Simulation summary

Calculations on monoclinic YHSSe (space group P2<sub>1</sub>/m, #11) with DFT-PBEsol yield an average volume per atom of 19.8 Å³ per atom. Calculations on tetragonal RbCs<sub>3</sub>Se<sub>2</sub> (space group P-4m2, #115) with r2SCAN+D3(BJ) yield a frequency of the lowest Γ-point optical mode (negative values denote imaginary frequencies) of 40.77 1/cm, a ⟨ε<sub>∞</sub>⟩ of 3.287, a polarization-averaged long-wavelength refractive index of 1.813 and a linear birefringence (e-ray index minus o-ray index) of 0.001. With DFT-PBEsol, we obtain for CsScTe2 (space group P63/mmc) a frequency of the lowest Γ-point optical mode (negative values denote imaginary frequencies) of 31.87 1/cm. With DFT-PBEsol, we obtain for orthorhombic MgCd<sub>2</sub>Se<sub>2</sub>Te (space group Immm, #71) (in the Pb<sub>2</sub>MgSe<sub>2</sub>Te lattice) a frequency of the lowest Γ-point optical mode (negative values denote imaginary frequencies) of -75.10 1/cm. Calculations on orthorhombic Sn<sub>3</sub>GeO<sub>8</sub> (space group Immm, #71) with DFT-HSE06 (remark: doubtful: it includes the strain energy of another functional's geometry) yield a ΔE<sub>mix</sub> vs. P42/mnm GeO<sub>2</sub> and P42/mnm SnO<sub>2</sub> of 35.08 meV atom⁻¹. With evGW0@r2SCAN, we obtain for perovskite lanthanum scandium oxide (+1.2% strain applied along the [010] axis) a calculated minimum direct band gap of 7.108 eV. Measurements on unstrained LaScO3 (Pnma) find a band gap of 6.0 eV (onset of optical conductivity). Calculations on trigonal Hf<sub>2</sub>NaN<sub>3</sub> (space group P-3m1, #164) with PET-OMAD-S (machine-learned potential) yield a formation enthalpy of -1.58 eV atom⁻¹. With DFT-HSE06, we obtain for rhombohedral Al<sub>4</sub>In<sub>3</sub>P<sub>4</sub>As<sub>3</sub> (space group R3m, #160) (pressure: 3 GPa) a calculated minimum direct band gap of 1.915 eV. Calculations on orthorhombic In<sub>2</sub>Ba (space group Imma, #74) with DFT-PBEsol yield a formation enthalpy of -0.54 eV atom⁻¹. With r2SCAN+rVV10, we obtain for rhombohedral FeCsF<sub>6</sub> (space group R-3m, #166) (remark: doubtful) a m<sub>e</sub>* of 5.66 m_e. With MVS, we obtain for triclinic ScCsGeBr<sub>3</sub>Cl<sub>3</sub> (space group P1, #1) a calculated bandgap energy of 3.22 eV. With DFT-r2SCAN, we obtain for orthorhombic GaTiSi (space group Cmcm, #63) (pressure: 9 GPa) a cell parameter a of 3.586 Å, a b-axis lattice constant of 13.19 Å, a c of 3.557 Å, a volumetric mass density of 5.750 g cm⁻³, a mean nearest-neighbor separation of 2.508 Å and a shortest Ga nearest-neighbour distance of 2.526 Å. With DFT-PBEsol, we obtain for LuGaNb2O8 (space group Cm) a static ε<sub>r</sub> of 20.3. Calculations on rhombohedral NiLa<sub>2</sub>Si (space group R3m, #160) with DFT-r2SCAN yield a phonon contribution to the basal-plane electrical resistivity at room temperature of 118.0 μΩ cm, a phonon resistivity ρ<sub>ph</sub> parallel to c at room temperature of 140.3 μΩ cm, an electron-phonon coupling constant λ of 0.633 and a mean free path of electrons at room temperature of 2.283 nm. With DFT (LDA), we obtain for cubic Cu<sub>2</sub>ScY (space group Fm-3m, #225) an electronic DOS in a window of about ±0.2 eV centered on the Fermi energy of 0.627 states/eV per atom and an average Fermi velocity of 4.489 10⁵ m/s. With PET-MAD-S 1.6 (machine-learned potential), we obtain for tetragonal Au<sub>2</sub>Y<sub>3</sub>Si (space group P4/mmm, #123) an average volume per atom of 22.8 Å³ per atom.